{"compound": "trigonal In2GaP3", "space_group": "P3m1", "method": "PBEsol", "density ρ [g/cm³]": 4.599, "average nearest-neighbor distance [Å]": 2.447, "lattice constant a [Å]": 4.053, "unit-cell edge length c [Å]": 9.955, "⟨dNN⟩ (P site, 4-fold coordination) [Å]": 2.486}
{"compound": "CaHgBi", "space_group": "P-62m", "method": "PBEsol", "density ρ [g/cm³]": 8.622, "average nearest-neighbor distance [Å]": 3.148, "lattice constant a [Å]": 8.157, "unit-cell edge length c [Å]": 4.509, "⟨dNN⟩ (Bi site, 9-fold coordination) [Å]": 3.224}
{"compound": "InYAl4N6", "space_group": "P3m1", "method": "PBEsol", "density ρ [g/cm³]": 4.421, "average nearest-neighbor distance [Å]": 1.934, "lattice constant a [Å]": 3.272, "unit-cell edge length c [Å]": 16.03, "⟨dNN⟩ (Y site, 4-fold coordination) [Å]": 2.168}
{"compound": "trigonal ordered In0.5Al0.5Sb", "space_group": "P3m1", "method": "PBE", "density ρ [g/cm³]": 4.820, "average nearest-neighbor distance [Å]": 2.743, "lattice constant a [Å]": 4.531, "unit-cell edge length c [Å]": 7.466, "⟨dNN⟩ (Sb site, 4-fold coordination) [Å]": 2.785}
{"compound": "trigonal Nb2N3", "space_group": "P-3m1", "method": "PBEsol", "density ρ [g/cm³]": 7.371, "average nearest-neighbor distance [Å]": 1.846, "lattice constant a [Å]": 3.006, "unit-cell edge length c [Å]": 6.557, "⟨dNN⟩ (Nb site, 6-fold coordination) [Å]": 2.166}
{"compound": "HfZr2Se6", "space_group": "Immm", "method": "PBE", "density ρ [g/cm³]": 6.519, "average nearest-neighbor distance [Å]": 2.786, "lattice constant a [Å]": 4.921, "lattice constant b [Å]": 6.647, "unit-cell edge length c [Å]": 13.00, "⟨dNN⟩ (Se site, 4-fold coordination) [Å]": 2.854}
{"compound": "rhombohedral PbHgSe2", "space_group": "R3m", "method": "rev-vdW-DF2", "density ρ [g/cm³]": 7.674, "average nearest-neighbor distance [Å]": 2.734, "lattice constant a [Å]": 4.258, "unit-cell edge length c [Å]": 23.39, "⟨dNN⟩ (Hg site, 4-fold coordination) [Å]": 2.714}
{"compound": "trigonal Hg4S2SeTe", "space_group": "P3m1", "system": "ordered P3m1 structure with 20% unlike-atom pairs", "method": "PBEsol", "density ρ [g/cm³]": 7.798, "average nearest-neighbor distance [Å]": 2.608, "lattice constant a [Å]": 4.316, "unit-cell edge length c [Å]": 28.32}
{"compound": "trigonal LiPtGaCl6", "space_group": "P-31c", "method": "r2SCAN", "density ρ [g/cm³]": 4.449, "average nearest-neighbor distance [Å]": 2.418, "lattice constant a [Å]": 6.133, "unit-cell edge length c [Å]": 11.10, "⟨dNN⟩ (Pt site, 6-fold coordination) [Å]": 2.510}
{"compound": "Cu3PAs", "space_group": "P-6m2", "method": "PBEsol", "density ρ [g/cm³]": 5.865, "average nearest-neighbor distance [Å]": 2.248, "lattice constant a [Å]": 3.792, "unit-cell edge length c [Å]": 6.741, "avg. 1NN shell distance (Cu site) [Å]": 2.355}
{"compound": "tetragonal Ba3PbHf2O9", "space_group": "P4/mmm", "method": "PBEsol", "density ρ [g/cm³]": 8.403, "average nearest-neighbor distance [Å]": 2.256, "lattice constant a [Å]": 4.196, "unit-cell edge length c [Å]": 12.57, "⟨dNN⟩ (Pb site, 6-fold coordination) [Å]": 2.121}
{"compound": "B19 TiPt", "space_group": "Pmma", "method": "PBE", "density ρ [g/cm³]": 12.88, "average nearest-neighbor distance [Å]": 2.755, "lattice constant a [Å]": 4.629, "lattice constant b [Å]": 2.773, "unit-cell edge length c [Å]": 4.879, "minimum nearest-neighbour distance for Pt [Å]": 2.755, "lab value": "a = 4.592, b = 2.761, c = 4.838 Å (powder, on the paper's own axes)"}
{"compound": "orthorhombic TiMo", "space_group": "Cmmm", "method": "PBE", "density ρ [g/cm³]": 7.481, "average nearest-neighbor distance [Å]": 2.674, "lattice constant a [Å]": 3.176, "lattice constant b [Å]": 4.671, "unit-cell edge length c [Å]": 4.304, "⟨dNN⟩ (Ti site, 8-fold coordination) [Å]": 2.749}
{"compound": "orthorhombic ZrMoH", "space_group": "Amm2", "method": "PBEsol", "density ρ [g/cm³]": 8.030, "average nearest-neighbor distance [Å]": 2.006, "lattice constant a [Å]": 4.451, "lattice constant b [Å]": 3.446, "unit-cell edge length c [Å]": 5.074, "avg. 1NN shell distance (Zr site) [Å]": 2.321}
{"compound": "tetragonal ordered Ta0.75Nb0.25Ir", "space_group": "I4/mmm", "method": "PBE", "density ρ [g/cm³]": 18.11, "average nearest-neighbor distance [Å]": 2.809, "lattice constant a [Å]": 4.076, "unit-cell edge length c [Å]": 15.51, "⟨dNN⟩ (Ir site, 13-fold coordination) [Å]": 2.915}
{"compound": "orthorhombic MgCdHgO3", "space_group": "Cmc21", "method": "PBEsol", "density ρ [g/cm³]": 7.069, "average nearest-neighbor distance [Å]": 2.057, "lattice constant a [Å]": 3.472, "lattice constant b [Å]": 18.43, "unit-cell edge length c [Å]": 5.659, "⟨dNN⟩ (Hg site, 4-fold coordination) [Å]": 2.268}
{"compound": "hexagonal BaZrTe3", "space_group": "P63/mmc", "method": "PBE", "density ρ [g/cm³]": 5.811, "average nearest-neighbor distance [Å]": 3.106, "lattice constant a [Å]": 7.793, "unit-cell edge length c [Å]": 6.644, "⟨dNN⟩ (Te site, 2-fold coordination) [Å]": 2.907}
{"compound": "TaNbN2", "space_group": "Imm2", "method": "PBE", "density ρ [g/cm³]": 11.46, "average nearest-neighbor distance [Å]": 2.235}
{"compound": "rock-salt CaS", "space_group": "Fm-3m", "method": "r2SCAN", "density ρ [g/cm³]": 2.581, "average nearest-neighbor distance [Å]": 2.852, "lattice constant a [Å]": 5.705, "⟨dNN⟩ (S site, 6-fold coordination) [Å]": 2.852, "lab value": "density 2.602 g/cm³ (oldhamite, X-ray), a = 5.69 Å (cubic)"}
{"compound": "Mg4HfN4", "space_group": "P-43m", "method": "PBE", "density ρ [g/cm³]": 4.622, "average nearest-neighbor distance [Å]": 2.118, "lattice constant a [Å]": 4.921, "⟨dNN⟩ (Hf site, 4-fold coordination) [Å]": 2.154}
{"compound": "M'-LuTaO4", "space_group": "P2/c", "method": "r2SCAN", "density ρ [g/cm³]": 9.719, "average nearest-neighbor distance [Å]": 1.972, "lattice constant a [Å]": 5.068, "lattice constant b [Å]": 5.423, "unit-cell edge length c [Å]": 5.251, "β (conventional cell) [°]": 96.13, "lab value": "a = 5.237, b = 5.424, c = 5.058 Å (M'-type fergusonite, P2/a, ceramic, P2/a setting, powder XRD, on the paper's own axes); LuTaO4 (phase not stated): density 9.75 g/cm³"}
{"compound": "hexagonal Zr6MnTe2", "space_group": "P-62m", "method": "LDA", "density ρ [g/cm³]": 7.872, "average nearest-neighbor distance [Å]": 2.767, "lattice constant a [Å]": 7.687, "unit-cell edge length c [Å]": 3.535, "⟨dNN⟩ (Mn site, 6-fold coordination) [Å]": 2.558}
{"compound": "tetragonal ordered Sc0.5Al0.5N", "space_group": "I41/amd", "method": "PBE", "density ρ [g/cm³]": 4.101, "average nearest-neighbor distance [Å]": 2.051, "lattice constant a [Å]": 4.389, "unit-cell edge length c [Å]": 8.405, "minimum nearest-neighbour distance for Al [Å]": 2.003}
{"compound": "Ga3As2Sb", "space_group": "P3m1", "method": "r2SCAN", "remark": "doubtful: two programs disagree under PBEsol", "density ρ [g/cm³]": 5.371}